Calculated properties

At the DFT (PBEsol) level, Pb<sub>4</sub>CdTe<sub>5</sub> (Immm, #71) shows a volume of 32.1 Å³ per atom.
According to r²SCAN+rVV10, CaNiAg<sub>4</sub> (P-6m2, #187) has a volume of 19.0 Å³ per atom.
According to N12, YAlSi (P4/nmm) has a volume of 18.7 Å³ per atom. As measured, YAlSi (Cmcm) has a volume of 19.57 Å³/atom (diffraction).
According to DFT (PBEsol), CaTl<sub>2</sub>SiSe<sub>4</sub> (I-42m, #121) has a volume of 26.7 Å³ per atom.
According to DFT (PBEsol), PdNi<sub>2</sub>AgSn<sub>2</sub> (Cmmm, #65) has a volume of 17.5 Å³ per atom.
According to r²SCAN+D3(BJ), Ti2PtS4Se2 (P3m1) has a volume of 20.1 Å³ per atom.
According to SOGGA, Sc2SeTe (R-3m) has a volume of 21.8 Å³ per atom.
At the DFT (PBEsol) level, PdNi2Zn (P4/mmm) shows a volume of 12.1 Å³ per atom.